DFT results

- CaSnS2 (space group Cmcm): r²SCAN+rVV10 volume per atom 23.4 Å³/atom
- POCl3 (space group Pnma): r²SCAN+D4 volume per atom 25.7 Å³/atom
- Li5Be2N3 (space group P-1): r²SCAN volume per atom 9.0 Å³/atom
- Mn2ScO4H (space group P2/c): r²SCAN+rVV10 volume per atom 11.3 Å³/atom
- Cs2MnCl4 (space group I4/mmm): r²SCAN+U+rVV10 volume per atom 31.3 Å³/atom
- RbOsCl6 (space group P4/nmm): r²SCAN+rVV10 volume per atom 28.6 Å³/atom
- CaAl2ThO6 (space group Pmma): HSE06 volume per atom 10.4 Å³/atom
- MnOs (space group I41/amd): r²SCAN volume per atom 13.4 Å³/atom
- barite-type EuSO4: r²SCAN volume per atom 12.8 Å³/atom
- LiMgH4 (space group R-3m): r²SCAN volume per atom 7.9 Å³/atom
- BaCaTi2O6 (space group Fm-3m): r²SCAN volume per atom 12.1 Å³/atom
- Rb2InH2(BH4) (space group P2_1/m): r²SCANh volume per atom 18.8 Å³/atom
- Yb2GaTaO6 (space group P2_1/c): PBE volume per atom 11.9 Å³/atom
- FeSi-type PdGa: PBE volume per atom 15.3 Å³/atom [expt.: volume 14.68 Å³/atom (295 K, diffraction)]
- LiCaFeF6 (space group P4_2/m): r²SCAN volume per atom 13.2 Å³/atom
- NaNi2GeO6 (space group Cmcm): r²SCAN+rVV10 volume per atom 11.6 Å³/atom